Calculated properties

formula & space group & theory & result & expt. \\
\hline
Ti$_{2}$N$_{2}$S & P6$_{3}$/mmc, #194 & r²SCAN & interband ε2 (0.5 eV) 0.00; interband ε2 (0.75 eV) 0.02; interband ε2 (1 eV) 0.31; interband ε2 (1.25 eV) 1.8; interband ε2 (1.5 eV) 2.6; interband ε2 (2 eV) 8.0 & - \\
PdCuBr$_{4}$ & C2/m, #12 & r2SCAN+U+rVV10 & mean Bader charge (Cu) 0.80 e; mean Bader charge (Pd) 0.49 e; mean Bader charge (Br) -0.32 e & - \\
UCrCsO$_{6}$ & P2$_{1}$/c, #14 & r2SCAN+U & volume 17.4 Å³ per atom & volume 17.05 Å³/atom (293 K, diffraction) \\
TmPdZn & Pnma & r²SCAN & resistivity times mean free path along worst axis 31.2 ×10⁻¹⁶ Ω m² & - \\
BaCrP2O7 & P-1 & r2SCAN+U & hole mass (along b) 8.8 m_e & - \\
In$_{2}$CeKBr$_{6}$ & R3, #146 & r2SCAN+U & site moments (Ce) 1.01 μB & - \\
Ir$_{3}$Mn & P6$_{3}$/mmc, #194 & r²SCAN & states at the Fermi level per eV per atom of its element (Mn 3d) 0.69; states at the Fermi level per eV per atom of its element (Ir 5d) 0.94 & - \\
Zn$_{7}$PdLa$_{2}$ & P-4m2, #115 & r²SCAN & electrons per atom (filled shells, Zn 3d) 10; band centre from the Fermi level (filled shells, Zn 3d) -7.32 eV & - \\
SnIn$_{3}$ & P4/mmm, #123 & r²SCAN & volume 26.5 Å³ per atom & - \\
FeTi3Sn2(PO4)6 & P1 & r2SCAN+U shifted to the HSE06 gap & refractive index at 589 nm (at 21° from a) 1.94; refractive index at 589 nm (at 23° from b) 1.95; refractive index at 589 nm (at 55° from c) 1.96 & - \\
C$_{14}$H$_{12}$N$_{2}$NiO$_{4}$ & P2$_{1}$/c, #14 & r2SCAN+rVV10 & electrons per atom (filled shells, N 2p) 3.2; band centre from the valence band top (filled shells, N 2p) -6.75 eV; electrons per atom (filled shells, H 1s) 0.6; band centre from the valence band top (filled shells, H 1s) -6.83 eV; electrons per atom (filled shells, Ni 3d) 8.4; band centre from the valence band top (filled shells, Ni 3d) -1.60 eV & - \\
Zr$_{4}$C$_{3}$N & R-3m, #166 & r²SCAN & colour CIELAB (L*) 67; colour CIELAB (a*) -5; colour CIELAB (b*) -2; colour CIELAB (C*) 5 & - \\
Rh$_{12}$FeCr$_{3}$ & P4/mmm, #123 & r²SCAN & site moments (Fe) -3.32 μB & - \\
Fe$_{4}$Gd$_{4}$O$_{11}$ & P1, #1 & r2SCAN+U & energy above hull 94 meV/atom; density 7.29 g/cm³ & - \\
Sr2Mg6In3 & P-62m & r²SCAN & width of hyperbolic range 0.00 eV; mean interband ε2 from 800 to 2500 nm 42 & - \\
Ga$_{6}$Ca$_{2}$Sr & P6/mmm, #191 & r²SCAN & energy of formation -0.58 eV per atom & - \\